DFT results

PtMoTe (P4/nmm) by r²SCAN+rVV10 → formation enthalpy 0.0 eV per atom
Hg₃Tl₄ (I4̄3d) by a learned potential, quasi-harmonic to first order, on a structure that the potential relaxed and DFT didn't → α_L (directional avg., 300 K, ML potential) 39.1 10⁻⁶/K, average Grüneisen parameter at 300 K from a machine-learning potential 2.68, thermal pressure coefficient at 300 K from a machine-learning potential 4.10 MPa/K, a-axis CTE at 300 K (MLIP) 39.1 10⁻⁶/K, coefficient of thermal expansion in the b direction at 300 K calculated with a machine learning interatomic potential 39.1 10⁻⁶/K, MLIP-predicted c-axis CTE at 300 K 39.1 10⁻⁶/K
Li3AlF6 (Pna21) by HSE06 → calculated bandgap 10.8 eV
RaPdHg (P-62m) by PBEsol with the coupling to phonons → Sommerfeld constant γ 4.71 mJ/(mol K²)
CaMg₂Sb₂ (P3̄m1) by r²SCAN, of the electrons alone, at long wavelengths → refractive index 2.982, optical birefringence 0.059
F₅Zn₂ (Cmmm) by r²SCAN+rVV10 → net magnetic moment μ 0.0 μB/atom
AsPSe₃ (R3m) by r²SCAN+rVV10 → formation enthalpy 0.0 eV per atom
NaNbO₂ (P6̄m2) by r2SCAN → volumetric mass density 5.60 g/cm^3, signed distance to the hull of all other phases (positive above) 14 meV per atom, cohesive energy 5.75 eV per atom
CoEuO₃ (Imma) by r2SCAN → average volume per atom 11 Å^3/atom
As₂SeTe₂ (R3̄m) by vdW-DF-cx → average volume per atom 26 Å^3/atom
PbS₃Zr (Pnma) by PBEsol → average volume per atom 23 Å^3/atom; vs expt.: volume 23.63 Å³/atom (diffraction)
CdGeLi₂O₄ (I4̄) by r2SCAN → hole effective mass in the heaviest direction 46.41 m₀, energy separation between the highest and second-highest valence bands at the VBM k-point 0.27 eV, minimum interband spacing to the next-higher band over near-edge electron states 3.71 eV, minimum splitting between the top two valence bands near the VBM 0.00 eV
ClGaSe (P2₁/m) by r²SCAN+D4 → average volume per atom 26 Å^3/atom
NaSbTe₂ (R3̄m) by PBEsol, Reuss's bound at 300 K → PBEsol Reuss bulk modulus K_R at 300 K 28 GPa
Cu₃TaTe₄ (P4̄3m), temperature: 300, bands: hse06, carriers: electrons, doping: 19 by phonons at Γ and the response to a field (r²SCAN) → static dielectric constant ε_s (AMSET input) 8.8, effective polar-optical-phonon (POP) energy 17 meV
Na2CaGeO4 (Pmn21), temperature: 300 by Boltzmann equation in PET-MAD, on a structure that the potential relaxed and DFT didn't → off-diagonal fraction κ_OD/κ_L at 300 K (phonon Boltzmann transport, MLFF) 16 %, fractional four-phonon scattering rate Γ_4/Γ_tot of heat-carrying phonons at 300 K from the Boltzmann transport equation (BTE) using an ML interatomic potential 8 %, Λ at κ_cum/κ_L = 0.5 (MLP-based phonon BTE, 300 K) 5.8 nm
Ba₂CaGa (Cmcm) by r2SCAN → volumetric mass density 3.64 g/cm^3, cohesive energy 2.48 eV per atom
AlPt₂Zr (P6₃/mmc) by linear response in PBEsol → total EPC strength 0.39
AgTe₂Y (P4̄2₁m) by a calculation of effective masses (r²SCAN on HSE06+D3's structure, without spin-orbit coupling) → direction-averaged hole mass 0.41 m₀, m*_DOS,e 0.76 m₀, lightest principal electron mass 0.43 m₀, largest principal value of the conduction-band effective mass tensor 0.66 m₀, energy separation to the next conduction band at the CBM 0.45 eV, m*_DOS,h 0.40 m₀
Bi₂S₃ (P6₃mc), temperature: 300, bands: hse06, carriers: electrons, doping: 19 by strained cells' stresses (r²SCAN+D4) → longitudinal elastic stiffness given to AMSET 59 GPa
Ge₂SbTeZr₂ (P4mm) by phonons alone in PBEsol, at 300 K → electron mean free path λ (300 K) 10.3 nm
C₃N₄ (P6̄m2) by HSE06 → calculated lowest direct bandgap 2.50 eV
Na₂O₂ (P6̄2m) by GW (G0W0 from r²SCAN) → calculated bandgap 6.0 eV
Cs2LiAlSb2 (Ibam) by r²SCAN+rVV10 → formation enthalpy -0.7 eV per atom
I₂O₅ (P2₁/c) by r²SCAN+D4 → static k value 30
Bi2O3 (C2/m) by r2SCAN → signed distance to the hull of all other phases (positive above) 86 meV per atom
Sr3BiF4 (P4/mmm) by r2SCAN → net magnetic moment μ 0.0 μB/atom
Cu₂GeS₃ (C222₁) by HSE06 → average volume per atom 19 Å^3/atom
Al₃Pd₃PtSi (R3) by phonons alone in PBEsol, at 300 K → electron mean free path λ (300 K) 11.3 nm
Cu₅Ti (F4̄3m) by r2SCAN → formation enthalpy 0.0 eV per atom
SSe₂ (P3m1) by rev-vdW-DF2 → average volume per atom 22 Å^3/atom
GaO₄Sb (P2/c) by HSE06 → average volume per atom 11 Å^3/atom